First-principles data

HSE06 gives Ag2InBS4 [I-4] a highest zone-centre vibrational wavenumber from HSE06, excluding the LO shift of 626 cm^-1, an integrated molar absorption coefficient of the strongest IR line at the HSE06 level of 1193 km/mol per formula unit, a volume-normalised total infrared band strength at the HSE06 level of 16.09 km/mol per Å³, a relative contribution of the most intense peak to the total infrared intensity at the HSE06 level of 46 % and a ν (strongest IR line, HSE06) of 626 cm^-1.

HSE06 predicts that NiSiTeO<sub>6</sub> [P312, no. 149] has a highest zone-centre vibrational wavenumber from HSE06, excluding the LO shift of 765 cm^-1, an integrated molar absorption coefficient of the strongest IR line at the HSE06 level of 2942 km/mol per formula unit, a volume-normalised total infrared band strength at the HSE06 level of 71.00 km/mol per Å³, a relative contribution of the most intense peak to the total infrared intensity at the HSE06 level of 46 % and a ν (strongest IR line, HSE06) of 611 cm^-1.

HSE06 predicts that CuPrRaS<sub>3</sub> [Pnma, no. 62] has a highest zone-centre vibrational wavenumber from HSE06, excluding the LO shift of 304 cm^-1, an integrated molar absorption coefficient of the strongest IR line at the HSE06 level of 470 km/mol per formula unit, a volume-normalised total infrared band strength at the HSE06 level of 13.72 km/mol per Å³, a relative contribution of the most intense peak to the total infrared intensity at the HSE06 level of 21 % and a ν (strongest IR line, HSE06) of 154 cm^-1.

HSE06 predicts that Cr<sub>2</sub>Ag<sub>2</sub>O<sub>7</sub> [P-1, no. 2] (remark: relaxed again to an a axis 26% longer than its try's) has a highest zone-centre vibrational wavenumber from HSE06, excluding the LO shift of 1009 cm^-1, an integrated molar absorption coefficient of the strongest IR line at the HSE06 level of 3352 km/mol per formula unit, a volume-normalised total infrared band strength at the HSE06 level of 39.98 km/mol per Å³, a relative contribution of the most intense peak to the total infrared intensity at the HSE06 level of 46 % and a ν (strongest IR line, HSE06) of 825 cm^-1.

HSE06 predicts that PtCoNaO<sub>4</sub> [Imma, no. 74] has a highest zone-centre vibrational wavenumber from HSE06, excluding the LO shift of 675 cm^-1, an integrated molar absorption coefficient of the strongest IR line at the HSE06 level of 1097 km/mol per formula unit, a volume-normalised total infrared band strength at the HSE06 level of 44.98 km/mol per Å³, a relative contribution of the most intense peak to the total infrared intensity at the HSE06 level of 32 % and a ν (strongest IR line, HSE06) of 563 cm^-1.

HSE06 gives pyrite-type OsSe<sub>2</sub> a highest zone-centre vibrational wavenumber from HSE06, excluding the LO shift of 281 cm^-1, an integrated molar absorption coefficient of the strongest IR line at the HSE06 level of 540 km/mol per formula unit, a volume-normalised total infrared band strength at the HSE06 level of 14.16 km/mol per Å³, a relative contribution of the most intense peak to the total infrared intensity at the HSE06 level of 73 % and a ν (strongest IR line, HSE06) of 267 cm^-1.

HSE06 predicts that ZrBe<sub>2</sub>Ba<sub>2</sub>O<sub>6</sub> [R-3m, no. 166] has a highest zone-centre vibrational wavenumber from HSE06, excluding the LO shift of 952 cm^-1, an integrated molar absorption coefficient of the strongest IR line at the HSE06 level of 4645 km/mol per formula unit, a volume-normalised total infrared band strength at the HSE06 level of 69.36 km/mol per Å³, a relative contribution of the most intense peak to the total infrared intensity at the HSE06 level of 45 % and a ν (strongest IR line, HSE06) of 950 cm^-1.

HSE06 predicts that NiZnCu<sub>2</sub>O<sub>4</sub> [P2/c, no. 13] has a highest zone-centre vibrational wavenumber from HSE06, excluding the LO shift of 605 cm^-1, an integrated molar absorption coefficient of the strongest IR line at the HSE06 level of 1603 km/mol per formula unit, a volume-normalised total infrared band strength at the HSE06 level of 56.01 km/mol per Å³, a relative contribution of the most intense peak to the total infrared intensity at the HSE06 level of 37 % and a ν (strongest IR line, HSE06) of 437 cm^-1.

HSE06 predicts that Suzuki-type MgLi<sub>6</sub>Cl<sub>8</sub> [Fm-3m, no. 225] has a highest zone-centre vibrational wavenumber from HSE06, excluding the LO shift of 393 cm^-1, an integrated molar absorption coefficient of the strongest IR line at the HSE06 level of 3775 km/mol per formula unit, a volume-normalised total infrared band strength at the HSE06 level of 18.08 km/mol per Å³, a relative contribution of the most intense peak to the total infrared intensity at the HSE06 level of 77 % and a ν (strongest IR line, HSE06) of 166 cm^-1.

HSE06 gives hexagonal delafossite ScCuO<sub>2</sub> a highest zone-centre vibrational wavenumber from HSE06, excluding the LO shift of 747 cm^-1, an integrated molar absorption coefficient of the strongest IR line at the HSE06 level of 2000 km/mol per formula unit, a volume-normalised total infrared band strength at the HSE06 level of 55.92 km/mol per Å³, a relative contribution of the most intense peak to the total infrared intensity at the HSE06 level of 70 % and a ν (strongest IR line, HSE06) of 352 cm^-1.

HSE06 gives LiPtRhO4 [Imma] a highest zone-centre vibrational wavenumber from HSE06, excluding the LO shift of 619 cm^-1, an integrated molar absorption coefficient of the strongest IR line at the HSE06 level of 1192 km/mol per formula unit, a volume-normalised total infrared band strength at the HSE06 level of 47.58 km/mol per Å³, a relative contribution of the most intense peak to the total infrared intensity at the HSE06 level of 32 % and a ν (strongest IR line, HSE06) of 573 cm^-1.

HSE06 gives Zn<sub>2</sub>MgAs<sub>2</sub> [P-3m1, no. 164] a highest zone-centre vibrational wavenumber from HSE06, excluding the LO shift of 240 cm^-1, an integrated molar absorption coefficient of the strongest IR line at the HSE06 level of 971 km/mol per formula unit, a volume-normalised total infrared band strength at the HSE06 level of 26.17 km/mol per Å³, a relative contribution of the most intense peak to the total infrared intensity at the HSE06 level of 39 % and a ν (strongest IR line, HSE06) of 180 cm^-1.

HSE06+D3 predicts that SbICl<sub>2</sub> [Pnma, no. 62] has a highest zone-centre vibrational wavenumber from HSE06, excluding the LO shift of 340 cm^-1, a relative contribution of the most intense peak to the total infrared intensity at the HSE06 level of 40 %, an integrated molar absorption coefficient of the strongest IR line at the HSE06 level of 258 km/mol per formula unit, a volume-normalised total infrared band strength at the HSE06 level of 5.16 km/mol per Å³ and a ν (strongest IR line, HSE06) of 282 cm^-1.

HSE06 gives Ga<sub>2</sub>ZnGeP<sub>4</sub> [I-42m, no. 121] a highest zone-centre vibrational wavenumber from HSE06, excluding the LO shift of 397 cm^-1, an integrated molar absorption coefficient of the strongest IR line at the HSE06 level of 912 km/mol per formula unit, a volume-normalised total infrared band strength at the HSE06 level of 14.41 km/mol per Å³, a relative contribution of the most intense peak to the total infrared intensity at the HSE06 level of 39 % and a ν (strongest IR line, HSE06) of 364 cm^-1.

HSE06 gives InMn<sub>2</sub>AgSe<sub>4</sub> [I-4, no. 82] a highest zone-centre vibrational wavenumber from HSE06, excluding the LO shift of 219 cm^-1, an integrated molar absorption coefficient of the strongest IR line at the HSE06 level of 467 km/mol per formula unit, a volume-normalised total infrared band strength at the HSE06 level of 5.84 km/mol per Å³, a relative contribution of the most intense peak to the total infrared intensity at the HSE06 level of 37 % and a ν (strongest IR line, HSE06) of 203 cm^-1.

HSE06 gives CeBa<sub>2</sub>O<sub>4</sub> [Pbam, no. 55] a highest zone-centre vibrational wavenumber from HSE06, excluding the LO shift of 568 cm^-1, an integrated molar absorption coefficient of the strongest IR line at the HSE06 level of 1771 km/mol per formula unit, a volume-normalised total infrared band strength at the HSE06 level of 45.73 km/mol per Å³, a relative contribution of the most intense peak to the total infrared intensity at the HSE06 level of 30 % and a ν (strongest IR line, HSE06) of 202 cm^-1.

HSE06 gives SnSr<sub>6</sub>O<sub>8</sub> [Fm-3m, no. 225] a highest zone-centre vibrational wavenumber from HSE06, excluding the LO shift of 519 cm^-1, an integrated molar absorption coefficient of the strongest IR line at the HSE06 level of 3951 km/mol per formula unit, a volume-normalised total infrared band strength at the HSE06 level of 34.58 km/mol per Å³, a relative contribution of the most intense peak to the total infrared intensity at the HSE06 level of 44 % and a ν (strongest IR line, HSE06) of 274 cm^-1.

HSE06 gives Li2Ba3Zr(PO4)4 [P-1] a highest zone-centre vibrational wavenumber from HSE06, excluding the LO shift of 1207 cm^-1, an integrated molar absorption coefficient of the strongest IR line at the HSE06 level of 3026 km/mol per formula unit, a volume-normalised total infrared band strength at the HSE06 level of 52.38 km/mol per Å³ and a relative contribution of the most intense peak to the total infrared intensity at the HSE06 level of 15 %.

HSE06 predicts that CuLi$_{2}$O$_{4}$V [Pmn2$_{1}$] has a highest zone-centre vibrational wavenumber from HSE06, excluding the LO shift of 832 cm^-1, an integrated molar absorption coefficient of the strongest IR line at the HSE06 level of 1433 km/mol per formula unit, a volume-normalised total infrared band strength at the HSE06 level of 58.62 km/mol per Å³, a relative contribution of the most intense peak to the total infrared intensity at the HSE06 level of 28 % and a ν (strongest IR line, HSE06) of 772 cm^-1.

HSE06 gives SnSr<sub>3</sub>S<sub>4</sub> [I-43m, no. 217] a highest zone-centre vibrational wavenumber from HSE06, excluding the LO shift of 260 cm^-1, an integrated molar absorption coefficient of the strongest IR line at the HSE06 level of 2301 km/mol per formula unit, a volume-normalised total infrared band strength at the HSE06 level of 15.87 km/mol per Å³, a relative contribution of the most intense peak to the total infrared intensity at the HSE06 level of 66 % and a ν (strongest IR line, HSE06) of 183 cm^-1.

As measured, ZnO (P63mc) has a highest zone-centre phonon of 552 cm⁻¹ (the silent B1 mode, at 10 K, by inelastic neutron scattering, on a single crystal). HSE06 gives ZnO [F-43m, no. 216] a highest zone-centre vibrational wavenumber from HSE06, excluding the LO shift of 388 cm^-1, an integrated molar absorption coefficient of the strongest IR line at the HSE06 level of 1000 km/mol per formula unit, a volume-normalised total infrared band strength at the HSE06 level of 41.89 km/mol per Å³, a relative contribution of the most intense peak to the total infrared intensity at the HSE06 level of 100 % and a ν (strongest IR line, HSE06) of 388 cm^-1.

HSE06 predicts that InZn<sub>2</sub>PN<sub>4</sub> [Pmn2<sub>1</sub>, no. 31] has a highest zone-centre vibrational wavenumber from HSE06, excluding the LO shift of 917 cm^-1, a HSE06 differential Raman cross section per unit volume of the most intense peak above 50 cm⁻¹ of 98.3 10⁻⁹ per cm and steradian, a HSE06 Raman efficiency summed over all non-longitudinal modes above 50 cm⁻¹ of 357.4 10⁻⁹ per cm and steradian and a fraction of the total integrated Raman intensity in the strongest peak (HSE06) of 28 %.

HSE06 gives AlAgSi<sub>2</sub>As<sub>4</sub> [I-42m, no. 121] a highest zone-centre vibrational wavenumber from HSE06, excluding the LO shift of 432 cm^-1, an integrated molar absorption coefficient of the strongest IR line at the HSE06 level of 876 km/mol per formula unit, a volume-normalised total infrared band strength at the HSE06 level of 11.54 km/mol per Å³, a relative contribution of the most intense peak to the total infrared intensity at the HSE06 level of 43 % and a ν (strongest IR line, HSE06) of 369 cm^-1.

HSE06 predicts that Ni<sub>3</sub>CuO<sub>4</sub> [C2/m, no. 12] has a highest zone-centre vibrational wavenumber from HSE06, excluding the LO shift of 593 cm^-1, an integrated molar absorption coefficient of the strongest IR line at the HSE06 level of 1512 km/mol per formula unit, a volume-normalised total infrared band strength at the HSE06 level of 59.48 km/mol per Å³, a relative contribution of the most intense peak to the total infrared intensity at the HSE06 level of 34 % and a ν (strongest IR line, HSE06) of 413 cm^-1.